Q: What does PBE give for FeCo₂NiB₄ (Pm, monoclinic)?
A: The volume is 7.8 Å³/atom.

Q: What does rev-vdW-DF2 give for ZrSSe (C2/m, monoclinic)?
A: The volume is 24.0 Å³/atom.

Experimentally, Zr3GeO8 (I-42m) has a volume of 10.91 Å³/atom (diffraction).
Task: estimate the LDA result for Zr₃GeO₈ (Pmm2, orthorhombic).
Answer: volume 10.7 Å³/atom

Q: What does PET-OMat-S (machine-learned potential) give for ordered In₀.₂₅Ga₀.₂₅Al₀.₅N (Pm, monoclinic)?
A: The volume is 12.1 Å³/atom.

Experimentally, unstrained NiSi (Pnma) has a volume of 12.09 Å³/atom (diffraction).
Task: estimate the PW91 result for MnP-type NiSi (uniaxial [001] strain of -1.2%).
Answer: volume 12.2 Å³/atom

Experimentally, W (Im-3m) has a volume of 15.85 Å³/atom (298 K, diffraction).
Q: What does revTPSS give for W?
A: The volume is 15.8 Å³/atom.

Task: estimate the r2SCAN result for ordered Sn₀.₂₅Si₀.₇₅ (R3m, rhombohedral) (uniaxial [112̄0] strain of +1.5%).
Answer: volume 23.7 Å³/atom

Q: What does LDA give for Sn₅Ge₇ (C2, monoclinic)?
A: The volume is 23.4 Å³/atom.